Calculations on CaMg3O4 (space group Cmmm) with vdW-DF-cx yield an average volume per atom of 10.7 Å³ per atom.
With PET-MAD-S 1.6 (machine-learned potential), we obtain for H6LiNa2Rh (space group P-3m1) (+0.8% biaxial strain in the (0001) plane) an average volume per atom of 11.7 Å³ per atom.
Calculations on AlAu2F6Na (space group R-3) with WC yield an average volume per atom of 12.9 Å³ per atom.
Calculations on CdHgZnTe3 (space group Pmm2) with Stillinger-Weber (force field) yield an average volume per atom of 31.9 Å³ per atom.
With PET-OMat-S+D3(BJ) (machine-learned potential), we obtain for La5LiS8 (space group I-4) an average volume per atom of 22.7 Å³ per atom.
With MS-PBEl, we obtain for CdGaSbSe (space group R3m) (-1% biaxial strain in the (0001) plane) an average volume per atom of 28.9 Å³ per atom.
As measured, In (I4/mmm) has a volume of 26.02 Å³/atom (diffraction). With SevenNet-0 (machine-learned potential), we obtain for In (space group Cmcm) (remark: doubtful: it relaxed to a cell whose proportions differ from the given one's by over 8%) an average volume per atom of 27.7 Å³ per atom.
With LDA, we obtain for Ge3Si2C (space group P3m1) (-0.5% biaxial strain in the (10-10) plane) an average volume per atom of 17.6 Å³ per atom.